Task: estimate the PBEsol result for GaAs (gallium monoarsenide) (space group P6₃mc, #186) (at the lattice parameters of GaP).
Answer: min. optical phonon freq. at Γ (imag. as negative) 32.96 cm-1

Q: What does PBE give for IrSi (iridium monosilicide) (space group F4̄3m, #216) (remark: doubtful: it includes the strain energy of another functional's geometry)?
A: The energy per atom referenced to the Pnma structure is 507.6 meV per atom.

Task: estimate the PBEsol result for tetragonal BaTiO3 (space group P4mm).
Answer: average volume per atom 12.8 A^3/atom
When it is measured, the volume is 12.86 Å³/atom (diffraction).

Q: What does PET-MAD-S 1.6 (machine-learned potential) give for TiSi (titanium monosilicide) (space group Cmmm, #65)?
A: The average volume per atom is 14.5 A^3/atom.

Q: What does PBE+D3(BJ) give for CuP₂SbSe₆ (space group P3̄1c, #163) (biaxially strained by +1.6% in the (112̄0) plane)?
A: The relative change in the (112̄0) interplanar spacing is -1.041 %.

Q: What does r2SCAN+D3(BJ) give for CdMgSn2O6 (space group R3) (+2.4% biaxial strain in the (11-20) plane) (remark: doubtful: it includes the strain energy of another functional's geometry)?
A: The total energy per atom referenced to zero strain is 24.01 meV per atom.

Q: What does PBEsol give for CaF2 (space group Pnma) (at 2.5 GPa)?
A: The density is 3.640 g/cm3, the mean NN distance is 2.288 Å and the minimum nearest-neighbour distance for Ca is 2.262 Å.
When CaF2 (cubic, Fm-3m) at ambient pressure is measured, the density is 3.18 g/cm³ (293 K).

Task: estimate the MACE-MPA-0 (machine-learned potential) result for Lu₃LaB (space group Pm3̄m, #221) (remark: without LO-TO splitting).
Answer: highest optical phonon frequency at Γ 311 cm-1